DFT results

2H-AlP, -2% uniaxial strain along [1-100] / PET-OMAD-S (machine-learned potential) / volume 20.3 Å³ per atom
A7 Sb / MS2 / volume 29.3 Å³ per atom; vs measured: volume = 30.21 Å³/atom (299 K, diffraction)
Hf2PbSiO8 in I-4m2, No. 119 / r²SCAN / theoretical band gap 2.55 eV
Sc2S2Se in P-3m1, No. 164 / PET-OMat-S+D3(BJ) (machine-learned potential) (remark: without LO-TO splitting) / highest zone-center phonon 372 cm⁻¹